First-principles data

Crystal; Space group; System; Method; Remark; Result; measured
BaHfGe2Cl; Cc; +1.2% strain applied along the [100] axis; PBEsol; -; V/N 25.9 Å^3/atom; -
NbC; P63/mmc; -; TPSS; -; "N(E) within ~0.2 eV of EF 0.517 states/eV per atom; Fermi velocity averaged over the Fermi surface 4.239 10⁵ m/s"; -
Cu2NiSe3; P-6m2; under 3 GPa; PBE; -; calculated Eg 0.00 eV; -
Hf3NbO8; Amm2; (001) biaxial strain, ε = +1.5%; CHGNet 0.3.0 (machine-learned potential); -; V/N 11.5 Å^3/atom; -
epsilon-Cu3Sn; Pmmn; -; PBE; -; N(E) within ~0.2 eV of EF 0.272 states/eV per atom; -
scheelite-type YVO4; I41/a; -; LDA+U; -; calculated minimum direct band gap 2.792 eV; YVO4 (I41/amd): band gap = 3.8 eV
ordered Hf0.25Ti0.75O2; P-4m2; (100) biaxial strain, ε = -1%; PBEsol; -; "strain energy per atom 2.646 meV atom⁻¹; average in-plane stress (tensile positive) -3.365 GPa"; -
MoSSe; -; sheet; PET-OMat-S (machine-learned potential); without LO-TO splitting; highest Γ-point phonon frequency 432 cm^-1; -
Li; Fm-3m; -; MEAM (force field); -; bulk modulus B 13 GPa; Li (Im-3m): bulk modulus = 11.1 GPa (293 K)
Y4AlN5; R-3m; -; PBEsol; doubtful: the gap is so narrow that the bands may be inverted; effective mass of electrons 0.20 m0; -
LiBiHf2O6; Fm-3m; -; r2SCAN; -; V/N 13.4 Å^3/atom; -
BiNbAs2Cl2; P-6m2; -; PBE+D3(BJ); -; V/N 21.6 Å^3/atom; -
SbGa2AlN4; P-42m; -; PBEsol; -; formation energy from the elements -0.27 eV per atom; -
ordered Si0.5Ge0.5; P63/mmc; -; PBEsol; -; formation energy from the elements 0.32 eV per atom; -
Hf2TiSiO8; I-4m2; -1.2% strain applied along the [110] axis; PBEsol; -; calculated Eg 3.81 eV; -
ordered AlP0.25As0.5Sb0.25; Amm2; -; PBEsol; -; formation energy from the elements -0.35 eV per atom; -
ordered Ba0.5Ca0.5Hf0.5Zr0.5O3; I-4; (100) biaxial strain, ε = +1%; PBEsol; -; "hole effective mass mh* harmonically averaged over directions 1.261 m0; strain energy per atom 2.627 meV atom⁻¹; average in-plane stress (tensile positive) 3.237 GPa"; -
MgZn5O6; Cm; -; MACE-MPA-0 (machine-learned potential); without LO-TO splitting; highest Γ-point phonon frequency 549 cm^-1; -
GeS; R3m; (0001) biaxial strain, ε = -2%; rev-vdW-DF2; -; V/N 20.2 Å^3/atom; unstrained GeS (Pnma): volume = 20.48 Å³/atom (diffraction)
HfPtSi2; Pmn21; +3% biaxial strain in the (100) plane, other dimensions held; PBE; -; "N(E) within ~0.2 eV of EF 0.281 states/eV per atom; strain energy per atom 23.80 meV atom⁻¹; average in-plane stress (tensile positive) 4.309 GPa"; -
NaLaHfSnO6; I-4; -0.8% strain applied along the [110] axis; MS2; doubtful; hole effective mass mh* harmonically averaged over directions 1.789 m0; -
ordered Ga0.2Sc0.8N; R3m; -; PET-OMat-S (machine-learned potential); without LO-TO splitting; highest Γ-point phonon frequency 663 cm^-1; -
W2CoNiSi2; R-3m; -; SevenNet-l3i5 (machine-learned potential); -; "G_VRH 30.81 GPa; Hill-averaged Young's modulus 87.00 GPa; elastic modulus C11 197.4 GPa; elastic modulus C12 167.6 GPa; elastic modulus C13 119.5 GPa; elastic modulus C33 272.4 GPa"; -
Ti2MoN3; Immm; -; r2SCAN; -; calculated Eg 0.00 eV; -